Simulation summary

PBEsol run on beta-AgI in P63mc, at 1 GPa finished: V/N = 33 Å3/atom; vs expt.: AgI (P63mc) at ambient pressure: volume 34.03 Å³/atom (diffraction)
r2SCAN run on antifluorite Rb2S, at 6 GPa finished: V/N = 32 Å3/atom; vs expt.: Rb2S (Fm-3m) at ambient pressure: volume 37.31 Å³/atom (diffraction)